Calculated properties

GGA-PBEsol predicts that Ba2SrWO6 (R-3) (ε_[0001] = +1%, uniaxial) has a computed band gap E_g of 3.01 eV.

GGA-PBE predicts that GeHf5N8 (I-4) has a computed band gap E_g of 1.81 eV.

DFT-LDA predicts that CdZnS2 (P-4m2) (-1% uniaxial strain along [110]) has a computed band gap E_g of 1.33 eV.

DFT-LDA predicts that Si3C5 (Cm) (remark: doubtful: the gap is so narrow that the bands may be crossed or inverted) has a computed band gap E_g of 0.14 eV.

HSE predicts that Al2SeS (P-6m2) has a computed band gap E_g of 1.92 eV.

r²SCAN predicts that AuGaTe2 (C2/m) has a computed band gap E_g of 0.00 eV.

GGA-PBE predicts that Ti2SiGe (P2/m) has a computed band gap E_g of 0.00 eV.

r2SCAN+D4 predicts that a two-dimensional (2D) nanosheet of Sb2Te3 (antimony telluride) (uniaxially strained in-plane by +4%, normal to a shortest lattice vector) has a computed band gap E_g of 0.93 eV.

GGA-PBEsol gives PtCo7Ge7Si (Cm) a computed band gap E_g of 0.00 eV.

Measurements on MgZn3O4 (alloy, P63mc) find a band gap of 3.83 eV (film, optical absorption). AM05 predicts that MgZn3O4 (P3m1) ((11-20) in-plane biaxial strain of -3.6%, no out-of-plane cell relaxation) has a computed band gap E_g of 1.36 eV.

In experiments on Mg3Ag (phase not stated), the band gap is 0 eV (metallic, no gap). r²SCAN predicts that Mg3Ag (P63/mmc) has a computed band gap E_g of 0.00 eV.

GW (G₀W₀@PBE) predicts that fluorite-type strontium fluoride has a computed band gap E_g of 9.92 eV.